First-principles data

## CuSe in P4/nmm, (001) in-plane biaxial strain of +1.6%
PBE+D3 results
volume: 18.5 Å3/atom
measured: unstrained CuSe (P63/mmc): volume 19.31 Å³/atom (diffraction)

## In₂CdGeO₆ in P6̄m2
DFT-PBE results
lattice parameter a: 3.527 angstrom
unit-cell edge length c: 12.74 angstrom
ρ: 6.181 g/cm³
mean nearest-neighbour (NN) spacing: 2.016 angstrom
minimum distance from Cd to its nearest neighbors: 2.036 angstrom
distance from cadmium to the furthest atom in its first coordination sphere: 2.036 angstrom

## Ni₂Co₃Si₁₀ in C2/m, (001) in-plane biaxial strain of -2.4%
GFN1-xTB (tight binding) results
strain energy Es: 6.872 meV per atom
average of the two in-plane principal stresses (tension taken as positive): -2.916 GPa

## PtCo5Al2 in R-3m
PET-OMat-S (machine-learned potential) results
B0: 186 GPa

## BiSrNO₂ in I4/mcm, at p = 2.5 GPa
AM05 results
remark: doubtful
density of states within about 0.2 eV of the Fermi energy: 0.365 states/eV per atom

## InSbPAs in Pmm2, (010) in-plane biaxial strain of +0.75%
DFT-PBEsol results
density of states within about 0.2 eV of the Fermi energy: 0.270 states/eV per atom
strain energy Es: 0.654 meV per atom
average of the two in-plane principal stresses (tension taken as positive): 0.579 GPa

## Ta₂ZrCaO₈ in C2, (100) in-plane biaxial strain of -1%
DFT-PBEsol results
lattice parameter a: 6.818 angstrom
lattice parameter b: 10.62 angstrom
unit-cell edge length c: 4.944 angstrom
ρ: 7.521 g/cm³
mean nearest-neighbour (NN) spacing: 1.958 angstrom
minimum distance from Zr to its nearest neighbors: 2.141 angstrom

## PtFe in Pm3̄m
DFT-PBE results
remark: not the ground state; without LO-TO splitting
highest optical phonon frequency at Γ: 160 cm^-1

## TaScO₄ in Cmmm
DFT-PBE results
remark: doubtful: it includes the strain energy of another functional's geometry
ΔEf: -3.13 eV/atom

## V₂YLaO₆ in Pmn2₁, shear strain of +1.5% between the [001] and [100] directions
DFT-PBEsol results
magnetization M: 0.40 Bohr magnetons per atom

## Ti₂SrBaO₆ in R3m, (0001) in-plane biaxial strain of -1%
PET-OMAD-S (machine-learned potential) results
volume: 12.1 Å3/atom

## Zn₂HgTe₃ in P6₃mc
MACE-MPA-0 (machine-learned potential) results
ΔEf: -0.38 eV/atom

## Ge3SiO8 in P2, -1.5% biaxial strain in the (100) plane
WC results
calculated bandgap: 2.69 eV

## Co₂MgO₄ in Pmmn
MACE-MPA-0 (machine-learned potential) results
Hill-averaged shear modulus GH: 67.19 GPa
E_VRH: 176.1 GPa
Hill-averaged Poisson ratio: 0.310
polycrystalline longitudinal sound velocity: 7.075 km/s
aggregate shear-wave velocity VS: 3.713 km/s
θD from elastic constants: 573.2 K

## Ga₃Nb in I4/mmm
DFT-PBE results
ΔEf: -0.30 eV/atom

## Pd₄ZrTe₅Se₅ in P3m1
r2SCAN+rVV10 results
volume: 23.4 Å3/atom

## TiSrO₃ in P4mm, at p = 6 GPa
HSEsol results
calculated bandgap: 3.29 eV
measured: TiSrO3 (perovskite, Pm-3m) at ambient pressure: band gap 3.3 eV

## Fe₆LuGe₆ in P6/mmm
DFT-PBE results
largest on-site spin moment: 1.880 Bohr magnetons
measured: ordered moment 1.45 μB (powder, for Fe, 295 K, neutron diffraction)

## PbMgLi₂ in P6₃/mmc, (101̄0) in-plane biaxial strain of -1.2%
DFT-PBEsol results
volume: 21.7 Å3/atom
measured: unstrained PbMgLi2 (Fm-3m): volume 19.49 Å³/atom (diffraction)

## Ta3NbC2N2 in P3m1, +2% uniaxial strain along [0001]
DFT-PBE results
lattice parameter a: 3.240 angstrom
unit-cell edge length c: 12.05 angstrom
ρ: 10.43 g/cm³
mean nearest-neighbour (NN) spacing: 2.059 angstrom
minimum distance from Ta to its nearest neighbors: 2.048 angstrom
distance from tantalum to the furthest atom in its first coordination sphere: 2.115 angstrom

## monoclinic HfO2 in P21/c
DFT-PBE results
relative energy (fluorite-type polymorph taken as zero): -82.21 meV per atom

## PbTiO2S in Amm2
revTPSS results
volume: 15.6 Å3/atom

## rhombohedral perovskite GaLaO₃
DFT (LDA) results
me*: 0.47 m₀

## Cd₃Mg₅S₈ in P4̄
DFT-PBEsol results
hole conductivity effective mass (directional harmonic mean): 0.553 m₀

## magnesite (MgCO3) in R-3c
r2SCAN+D3(BJ)-ATM results
lowest zone-center optical phonon frequency (negative if imaginary): 221.6 cm^-1
mean electronic dielectric constant ε∞: 2.668
n_avg (long-wavelength limit, mean over directions): 1.633
Δn (ne − no): -0.177
measured: refractive index 1.634 (calcite type, geometric mean of ordinary (twice) and extraordinary indices), size of the birefringence 0.202 (magnesite, single crystal, at 589 nm)

## Pt₂Ge in P6₃/mmc
DFT (r2SCAN) results
remark: doubtful: the k-mesh, or the interpolation on it, may be too coarse
density of states within about 0.2 eV of the Fermi energy: 0.475 states/eV per atom

## SnBiBr in P3m1
r2SCAN+rVV10 results
ρ: 7.542 g/cm³
mean nearest-neighbour (NN) spacing: 3.098 angstrom
lattice parameter a: 3.707 angstrom
unit-cell edge length c: 7.542 angstrom
mean distance d_avg of the 3 nearest atoms from the Bi site: 3.256 angstrom

## GeSi₂C₂Sn in Imm2
DFT-PBE results
volume: 15.4 Å3/atom

## ZnCdS₂ in P4̄m2, uniaxial strain ε = -1.5% along [100]
HSE06@PBE results
calculated bandgap: 2.30 eV

## RhRu in Pm3̄m
SCAN results
remark: doubtful
relative energy E_rel vs. the CuPt-type polymorph: 436.8 meV per atom

## Ge₂Ga₂S₅ in P3̄m1
revTPSS results
density of states within about 0.2 eV of the Fermi energy: 0.088 states/eV per atom

## WNbO₄ in Cmmm, (001) in-plane biaxial strain of +1.6%
rSCAN results
calculated bandgap: 0.00 eV